Task: estimate the r2SCAN+U shifted to the HSE06 gap result for MgO10P2V2 (space group C2, no. 5).
Answer: refractive index at 589 nm at 15° to the c axis 1.72, real part of the refractive index for E ∥ b at 589 nm 1.73 and refractive index n at 19° from [100] (λ = 589 nm) 1.84

Task: estimate the r2SCAN+rVV10 result for Nd2Sb (space group I4/mmm, no. 139).
Answer: mean atomic volume 30.5 Å3/atom
Experiment gives Nd2Sb (I4/mmm) a volume of 29.85 Å³/atom (298 K, diffraction).

Q: What does DFT-r2SCAN give for Mg4AgAl (space group I422)?
A: The ε′(633 nm) is -26 and the absorptive part ε2 of the complex permittivity for 633 nm light is 17.

Task: estimate the DFT-r2SCAN result for Nb3Fe8Ir (space group P3m1).
Answer: size of the spin moment per iridium atom with spin-orbit interaction included 0.55 μ_B and net μ_spin (SOC) 18.26 μB per formula unit

Q: What does DFT-r2SCAN give for Ga3Ge2RhSc2Y (space group Amm2, no. 38)?
A: The interband contribution to ε2 at 3 eV is 18 and the interband contribution to ε2 at 5 eV is 9.6.

Q: What does r2SCAN+rVV10 give for Cs2Pd2Te4Th (space group C2/m, no. 12)?
A: The ρλ along the worst axis is 697 ×10⁻¹⁶ Ω m².

Task: estimate the DFT-r2SCAN result for Pd5InBi (space group P4/mmm).
Answer: indium electric field gradient (Vzz) -1.25 ×10²¹ V/m², EFG asymmetry (In) 0.00, In quadrupolar coupling magnitude 23.3 MHz, frequency of the uppermost In NQR line 3.88 MHz, bismuth electric field gradient (Vzz) -23.3 ×10²¹ V/m² and EFG asymmetry (Bi) 0.00

Task: estimate the DFT-r2SCAN result for Pt3Rh7 (space group C2/m, no. 12).
Answer: Fermi-level DOS projected onto Rh 4d orbitals (per eV per Rh atom) 1.60 and Fermi-level DOS projected onto Pt 5d orbitals (per eV per Pt atom) 1.11

Task: estimate the DFT-r2SCAN result for CGe2Mo2Sr (space group P4/mmm, no. 123).
Answer: nearest-neighbour bond length d(Mo–C) 2.11 Å, distance between nearest germanium atoms 2.59 Å and nearest-neighbour bond length d(Sr–C) 2.90 Å

Task: estimate the DFT-r2SCAN result for AgAu4Sr2Zn3 (space group P-4m2, no. 115).
Answer: electronic density of states at the Fermi level N(EF) 0.43 per eV per atom

Q: What does DFT-r2SCAN give for NbNi2Pt2 (space group C2/c, no. 15)?
A: The Bader volume averaged over Nb sites is 11.9 Å^3, the Bader volume averaged over Ni sites is 11.1 Å^3 and the Bader volume averaged over Pt sites is 17.4 Å^3.

Q: What does r2SCAN+U give for AlAsCrO6 (space group P-31c, no. 163)?
A: The calculated VBM-to-CBM gap of the insulating spin channel is 3.27 eV.

Q: What does DFT-r2SCAN give for AuCu4Er (space group F-43m, no. 216)?
A: The elastic stiffness constant C11 is 201 GPa, the elastic stiffness constant C12 is 104 GPa and the elastic stiffness constant C44 is 45.1 GPa.

Q: What does DFT-r2SCAN give for SrPbBi2TiNb2O12 (space group I4mm)?
A: The energy separation ΔE to the next valence band is 0.35 eV.

Task: estimate the r2SCAN+rVV10 shifted to the HSE06 gap result for C16H13NO3S2 (space group P2_1, no. 4).
Answer: static index of refraction (electronic only) 1.88, electronic contribution to the dielectric constant 3.53, refractive index at 589 nm 1.96, zero-frequency electronic birefringence Δn(0) 0.125, birefringence value (Δn) at λ = 589 nm 0.182 and V-number 13

Q: What does r2SCAN+rVV10 give for C34H28O2 (space group P-1, no. 2)?
A: The me* at 21° from [101] is 3.3 m0, the me* at 9° from [1−1−1] is 18 m0 and the me* at 12° from [110] is 28 m0.